* Zr2CuSb3 in P-4m2: r2SCAN theoretical band gap 0.0 eV
* BaAs2O6 in #162: HSE06 theoretical band gap 5.5 eV
* KSmS2 in #166: HSE06 (remark: 4f levels left out) theoretical band gap 3.2 eV
* ZrSnS3 in #62: G0W0 with spin-orbit coupling theoretical band gap 1.5 eV; vs experiment: band gap = 1.16 eV (powder, optical measurement)
* KNbAs2O8 in P21/c: r2SCAN theoretical band gap 4.1 eV
* AgSn2Se3 in #164: r2SCAN+rVV10 theoretical band gap 0.0 eV
* Co3InSn2 in P6/mmm: r2SCAN+rVV10 theoretical band gap 0.0 eV
* monoclinic rubidium molybdate: HSE06 theoretical band gap 6.0 eV
* Mn5FeCo4 in #123: r2SCAN theoretical band gap 0.0 eV
* CuCdAlS3 in Cm: DD-r2SCANH with spin-orbit coupling theoretical band gap 2.2 eV
* calcite-type indium borate in #167: HSE06 theoretical band gap 4.7 eV; vs experiment: band gap = 5.4 eV (powder)
* 2H-tantalum disulfide: rev-vdW-DF2 theoretical band gap 0.0 eV
* PtIn6Ge2O9 in Fm-3m: HSE06 theoretical band gap 2.5 eV
* BeAl2SiN4 in #121: DD-r2SCANH theoretical band gap 5.7 eV
* MgCd4O5 in P3m1: DD-r2SCANH with spin-orbit coupling theoretical band gap 1.2 eV
* ZrW2O8 in C2/c: HSE06 theoretical band gap 5.0 eV; vs experiment: ZrW2O8 (P213): band gap = 4.0 eV (powder)
* GdScS3 in #62: HSE06 theoretical band gap 2.8 eV; vs experiment: band gap = 2.1 eV (optical band gap)
* Cu2InBS4 in #82: HSE06 theoretical band gap 2.4 eV
* Nd2O2(O2) in #12: HSE06 (remark: 4f levels left out) theoretical band gap 5.3 eV
* Sr3Ni4In4 in #217: r2SCAN theoretical band gap 0.0 eV
* monoclinic barium bismuthate in #12: r2SCAN+rVV10 theoretical band gap 0.3 eV
* zinc polonide in #216: HSE06 (remark: without spin-orbit coupling) theoretical band gap 0.5 eV
* KBi5S8 in #8: DD-r2SCANH with spin-orbit coupling theoretical band gap 1.2 eV
* Ni3CuN in Pm-3m: r2SCAN theoretical band gap 0.0 eV; vs experiment: band gap = 0 eV (perovskite, a metal, no gap)
* mercury sulfide in #186: HSE06 theoretical band gap 0.4 eV; vs experiment: HgS (P3121): band gap = 2.1 eV (red form)
* InAsSe in #62: HSE06 theoretical band gap 1.2 eV
* MnScO3 in #14: HSE06 theoretical band gap 2.8 eV
* SrTe2 in #140: HSE06 theoretical band gap 0.9 eV
* Cu2BeSiTe4 in #82: HSE06 theoretical band gap 1.3 eV
* Cs2AgBiCl6 double perovskite in Fm-3m: HSE06 theoretical band gap 2.8 eV; vs experiment: band gap = 2.77 eV (elpasolite (double perovskite), powder, indirect)
* monticellite (CaMgSiO4) in Pnma: HSE06 theoretical band gap 6.5 eV
* RbAs in #19: HSE06 theoretical band gap 1.2 eV